Task: estimate the r2SCAN result for orthorhombic TaPt (space group Cmcm) (remark: without LO-TO splitting).
Answer: ω<sub>max</sub>(Γ) 188 1/cm

Q: What does LDA give for cubic CuSnBi (space group F-43m) (at a pressure of 3 GPa) (remark: without LO-TO splitting)?
A: The ω<sub>max</sub>(Γ) is 124 1/cm.

Q: What does r2SCAN give for cubic CaMgZnAl (space group F-43m) (at a pressure of 6 GPa) (remark: without LO-TO splitting)?
A: The ω<sub>max</sub>(Γ) is 298 1/cm.

Q: What does HSE12s give for cubic Lu<sub>3</sub>YO (space group Pm-3m) (at a pressure of 0.5 GPa) (remark: without LO-TO splitting)?
A: The ω<sub>max</sub>(Γ) is 213 1/cm.

Q: What does HSE06 give for VAlC2 (space group P3m1) (remark: doubtful: it relaxed to a cell whose proportions differ from the given one's by over 8%; without LO-TO splitting)?
A: The ω<sub>max</sub>(Γ) is 779 1/cm.

Task: estimate the HSE06 result for tetragonal CaAuZn<sub>2</sub>Sn (space group I4mm) (remark: without LO-TO splitting).
Answer: ω<sub>max</sub>(Γ) 169 1/cm

Q: What does MACE-MPA-0 (machine-learned potential) give for tetragonal Sr<sub>4</sub>CdO<sub>5</sub> (space group I4/mmm) (remark: without LO-TO splitting)?
A: The ω<sub>max</sub>(Γ) is 477 1/cm.

Q: What does PBEsol give for trigonal GaGeP (space group P3m1) (remark: without LO-TO splitting)?
A: The ω<sub>max</sub>(Γ) is 369 1/cm.

As measured, unstrained PdSe2 (orthorhombic puckered pentagonal layered, Pbca) has a highest zone-centre phonon of 271.5 cm⁻¹ (300 K, Raman).
Q: What does r2SCAN give for 1T-PdSe2 (space group P-3m1) (+2% uniaxial strain along [0001]) (remark: without LO-TO splitting)?
A: The ω<sub>max</sub>(Γ) is 233 1/cm.

Q: What does SevenNet-l3i5 (machine-learned potential) give for tetragonal PdB (space group I4/mmm) (remark: without LO-TO splitting)?
A: The ω<sub>max</sub>(Γ) is 941 1/cm.

Task: estimate the MACE-MPA-0+D3(BJ) (machine-learned potential) result for monoclinic Ba<sub>3</sub>Sr<sub>3</sub>Te<sub>2</sub>Se<sub>4</sub> (space group C2) (remark: without LO-TO splitting).
Answer: ω<sub>max</sub>(Γ) 140 1/cm

Task: estimate the MACE-MPA-0 (machine-learned potential) result for trigonal Be<sub>2</sub>Zn<sub>4</sub>S<sub>5</sub>Se (space group P3m1) (remark: without LO-TO splitting).
Answer: ω<sub>max</sub>(Γ) 551 1/cm

Experimentally, PtSb2 (Pa-3) has a highest zone-centre phonon of 202 cm⁻¹ (single crystal, 295 K, far-infrared reflectivity).
Q: What does PET-OMAD-S (machine-learned potential) give for orthorhombic PtSb<sub>2</sub> (space group Pnnm) (remark: without LO-TO splitting)?
A: The ω<sub>max</sub>(Γ) is 196 1/cm.

Q: What does r2SCAN give for FeCo2AlC (space group P4/mmm) (+2% biaxial strain in the (100) plane) (remark: without LO-TO splitting)?
A: The ω<sub>max</sub>(Γ) is 701 1/cm.

Task: estimate the PBEsol result for rhombohedral PbCrF<sub>6</sub> (space group R-3) (in the CaCrF<sub>6</sub> lattice) (remark: without LO-TO splitting).
Answer: ω<sub>max</sub>(Γ) 585 1/cm

Q: What does PBEsol give for corundum V<sub>2</sub>O<sub>3</sub> (ε<sub>biax</sub> = +2% in the (11-20) plane) (remark: without LO-TO splitting)?
A: The ω<sub>max</sub>(Γ) is 603 1/cm.

Q: What does HSE06 give for cubic HfFeIrAl (space group F-43m) (remark: without LO-TO splitting)?
A: The ω<sub>max</sub>(Γ) is 297 1/cm.

Task: estimate the PBEsol result for HgGa4P4Te (space group R3m) (-3.6% biaxial strain in the (0001) plane, other dimensions held) (remark: without LO-TO splitting).
Answer: ω<sub>max</sub>(Γ) 389 1/cm

Task: estimate the PBEsol result for tetragonal Nb<sub>3</sub>IrNi<sub>2</sub> (space group P4/mmm) (remark: without LO-TO splitting).
Answer: ω<sub>max</sub>(Γ) 233 1/cm

Task: estimate the HSE06 result for monoclinic Mo<sub>3</sub>Ag (space group P2/m) (remark: without LO-TO splitting).
Answer: ω<sub>max</sub>(Γ) 245 1/cm

Q: What does vdW-DF3-opt1 give for tetragonal PtZnF<sub>4</sub> (space group I-4) (remark: without LO-TO splitting)?
A: The ω<sub>max</sub>(Γ) is 587 1/cm.

Q: What does PBEsol give for NaKS (space group F-43m) (remark: without LO-TO splitting)?
A: The ω<sub>max</sub>(Γ) is 192 1/cm.

Task: estimate the r2SCAN result for tetragonal Cs<sub>2</sub>MgH<sub>4</sub> (space group I4/mmm) (ε<sub>biax</sub> = +2.4% in the (100) plane) (remark: without LO-TO splitting).
Answer: ω<sub>max</sub>(Γ) 1020 1/cm

Q: What does HSE06 give for tetragonal Nb<sub>6</sub>WPt (space group I4/mmm) (remark: without LO-TO splitting)?
A: The ω<sub>max</sub>(Γ) is 249 1/cm.